According to HSE06, chalcopyrite silver aluminum disulfide in #122 ((100) in-plane biaxial strain of +1%) has a calculated Eg^dir of 3.157 eV, a strain-induced change in total energy of 0.932 meV/atom and an average in-plane stress (tensile positive) of 0.715 GPa. Experiment gives unstrained AgAlS2 (I-42d) a band gap of 3.13 eV (single crystal, room-temperature gap).
At the PBEsol level, NaGaS₂ in #122 (remark: doubtful) shows a unit-cell edge length c of 8.970 Å.